DFT results

formula	space group	system	functional	remark	result	observed
LaCuOSe (1 0 0)	P4/nmm	6.1 Å film	PBE+D3	-	EA 2.28 eV	-
In3Al2AsSb4 (11-20)	R3m	6.7 Å film	PBEsol	-	valence band maximum below the vacuum level 4.85 eV	-
Fe2S3	R-3c	(0001) surface, 9.3 Å film	PBE	doubtful	work function 4.92 eV	-
beta-GaS	P63/mmc	nanosheet, 4 layers	r2SCAN	-	valence band maximum below the vacuum level 6.00 eV	GaS (P63/mmc): ionisation energy 6.5 eV
SnGeSe4	P-3m1	V_Se^{×} (next to 3 Sn), 24-atom cell, from the pure elements	r2SCAN+D3(BJ)	-	formation enthalpy 1.58 eV	-
Fe2Co (0 0 1)	Fmmm	12.1 Å film	PBE	-	E_surf 2.46 J/m^2	-
Ga2O3	P-1	H_i^{×}, 30-atom cell, Ga-rich	PW91	doubtful: it includes the strain energy of another functional's geometry	formation enthalpy 1.05 eV	-
rhombohedral perovskite LaAlO3	-	-	PBE	-	elastic constant C44 92.05 GPa; Poisson's ratio from the Hill-averaged bulk and shear moduli 0.344; speed of sound (longitudinal, polycrystalline) 6.436 km s⁻¹; shear sound speed (polycrystalline) 3.136 km s⁻¹; θ_D^el 469.6 K	C44 121 GPa (Brillouin scattering and ultrasound)
MnCo	P-6m2	-	PBE	-	electronic DOS in a window of about ±0.2 eV centered on the Fermi energy 1.293 states/eV per atom; average Fermi velocity 3.166 10⁵ m/s	-
CuSn4 (1 1 0)	Ccce	5.5 Å film	PBEsol	-	E_surf 0.48 J/m^2	-
SiGe	I-4m2	V_Si^{×} (next to 2 Ge and 2 Si), 30-atom cell, Si-rich	PET-MAD-S 1.6 (machine-learned potential)	-	formation enthalpy 3.35 eV	-
In6GaP2As5	Cm	As_i^{×}, 42-atom cell	PBEsol	-	maximum change in position of a host atom 0.900 Å	-
ZrTi3N4	Cmmm	O_N (next to 5 Ti and 1 Zr), 1 in 16	PBE	-	lattice parameter along the a axis 6.151 Å; lattice parameter b 8.686 Å; c lattice constant 3.081 Å; average distance from the dopant site to its 6 nearest neighbors 2.270 Å; relative change in volume per atom 0.308 %	-
TaNbMo2Al12	Pmmm	V_Al^{×} (site 1 of 6), 32-atom cell	r2SCAN	-	average outward breathing displacement of the defect's nearest neighbours -0.034 Å; maximum change in position of a host atom 0.062 Å	-
zircon-type ScPO4	I41/amd	-	MACE-MPA-0 (machine-learned potential)	-	formation energy -3.07 eV atom⁻¹	-
PtCuAl2	P4/mmm	-	PBEsol	-	electronic DOS in a window of about ±0.4 eV centered on the Fermi energy 0.256 states/eV per atom	-